Simulation summary

Crystal, Space group, Case, Functional, Remark, Result, expt.
tetragonal Ba₂VTaO₆, "P4/mmm, tetragonal", -, LDA, doubtful: it includes the strain energy of another functional's geometry, ΔE_f -3.20 eV/atom, -
InGaP2, P3m1, -2.25% biaxial strain in the (10-10) plane, GFN1-xTB (tight binding), -, strain energy E_s 10.03 meV atom⁻¹; direction-averaged in-plane stress σ_ip (positive for tension) -3.025 GPa, -
tetragonal Pb₂FeSi₂O₇, "P4̄2₁m, tetragonal", -, PBE+U, -, unit cell dimension a 8.267 Å; c lattice constant 5.318 Å, -
orthorhombic TaNbP₂, "Pmm2, orthorhombic", "Pmm2 configuration, 12% heteroatomic pairs", revPBE, doubtful: it includes the strain energy of another functional's geometry, total energy with respect to the Pmm2 configuration with 25% unlike-atom pairs 0.509 meV atom⁻¹, -
rhombohedral InB₄As₅, "R3m, rhombohedral", -, rev-vdW-DF2, doubtful, N(E) within ~0.2 eV of E_F 0.242 states/eV per atom, -
w-aluminum nitride, -, shear strain of +2.25% between the [0001] and [11̄00] directions, HSE06, -, calculated direct band gap 5.678 eV, "unstrained AlN (2H, P63mc): band gap 6.2 eV (300 K)"
orthorhombic Pb₃ZrSn₂O₉, "Pmm2, orthorhombic", -, PBE, -, average volume per atom 14.5 Å³/atom, -
defect chalcopyrite cadmium gallium selenide, -, biaxially strained by -1% in the (001) plane, r2SCAN, -, average electron effective mass 0.17 m0, "unstrained CdGa2Se4 (I-4): electron mass 0.14 m_e (single crystal, 13 K, analysis of measured exciton spectra)"
monoclinic IrCuAl₅, "Cm, monoclinic", -, r2SCAN, -, average volume per atom 15.0 Å³/atom, -
Cu2ZnGeSe4, I-4, -1% uniaxial strain along [110], PBEsol, -, average volume per atom 21.4 Å³/atom, unstrained Cu2ZnGeSe4 (I-42m): volume 21.73 Å³/atom (diffraction)
orthorhombic Sc₂B₃As₅, "Fmm2, orthorhombic", at a pressure of 0.5 GPa, LDA, -, average volume per atom 15.2 Å³/atom, -
trigonal GeSi₅C₆, "P3m1, trigonal", -, SCAN, -, calculated direct band gap 3.506 eV, -
R8 germanium, "R3̄, rhombohedral", biaxially strained by -0.75% in the (112̄0) plane, PBEsol, -, N(E) within ~0.2 eV of E_F 0.132 states/eV per atom; strain energy E_s 0.988 meV atom⁻¹; direction-averaged in-plane stress σ_ip (positive for tension) -0.995 GPa, -
L10 NiFe, -, biaxially strained by +1% in the (001) plane, r2SCAN, -, average volume per atom 11.2 Å³/atom, unstrained NiFe (P4/mmm): volume 11.49 Å³/atom (diffraction)
NaAuH2O2, Pm, on the lattice of NaAgH2O2, PBE+D4, -, N(E) within ~0.2 eV of E_F 0.121 states/eV per atom, -
tetragonal MgMnSe₂, "I4₁/amd, tetragonal", -, SevenNet-0 (machine-learned potential), without LO-TO splitting, maximum zone-center phonon frequency (no LO-TO splitting) 238 cm-1, -